crystal, symmetry, system, functional, remark, result, observed
tetragonal LiFeO2 (lithium iron dioxide), P4_12_12, element: Fe, PBEsol+U+V (U and V by linear response), -, largest moment of an atom by PBEsol+U+V 3.62 μB, -
tetragonal MnV2O6 (manganese(II) metavanadate), I4/mmm, -, r2SCAN+U, -, density 1.64 g/cm³; energy above competing phases 65 meV/atom, -
tetragonal TaPt2Zn, P4/mmm, -, DFT-r2SCAN, -, density 17.43 g/cm³; energy above competing phases -25 meV/atom; cohesive energy 5.89 eV/atom; states at Fermi level 0.32 per eV per atom, -
trigonal Rb2PtF6 (rubidium hexafluoroplatinate(IV)), P-3m1, -, DFT-r2SCAN, -, bulk modulus 30 GPa, -
tetragonal ordered Rb0.5K1.5MnF6, P-4m2, -, r2SCAN+U, the magnetic order is undecided, net magnetic moment 0.00 μB/atom, -
monoclinic Fe2O3 (diiron trioxide), C2, -, "the learned potential PET-OMATPES, at its own relaxed structure and not DFT's", -, "volume in a learned potential, at its own relaxed structure 10.97 Å³ per atom; formation energy in a learned potential, at its own relaxed structures -1.484 eV per atom; energy above rivals in a learned potential, at its own relaxed structures 31 meV per atom", "Fe2O3 (R-3c): volume 10.06 Å³/atom (diffraction); Fe2O3 (hematite, R-3c): formation enthalpy -196.5 kcal/mol (298 K)"
hexagonal Zr5BeSn3, P6_3/mcm, -, DFT-r2SCAN, -, net magnetic moment 0.00 μB/atom, -
rhombohedral ZnCrF6, R-3, -, r2SCAN+U, -, density 4.02 g/cm³; energy above competing phases -42 meV/atom, -
monoclinic ErSbO4, P2_1/c, -, DFT-r2SCAN, 4f moments left out, net magnetic moment 0.00 μB/atom, -
rhombohedral MnRuF6, R-3, -, r2SCAN+U, -, calculated band gap 0.27 eV, -
cubic Tl2HfBr6 (thallium hafnium bromide), Fm-3m, -, r2SCAN+rVV10, -, density 6.28 g/cm³; energy above competing phases 11 meV/atom; cohesive energy 3.60 eV/atom, -
hexagonal ordered WI1.5Br1.5, P-62m, -, r2SCAN+U+rVV10, -, net magnetic moment 0.00 μB/atom, -
Ni2Ga2S5, P-3m1, -, DFT-r2SCAN, -, largest atomic moment 1.33 μB; magnetisation 0.00 T; lead of parallel spins over the best other order -185 meV per magnetic atom, -
ThTe2Se, Cmcm, -, HSEsol, -, volume 28.3 Å³/atom, -
cubic Na6MnCl8, Fm-3m, -, r2SCAN+U, the magnetic order is undecided, net magnetic moment 0.00 μB/atom, -
BaMnSn, P4/nmm, -, r2SCAN+rVV10, -, formation energy -0.55 eV/atom, -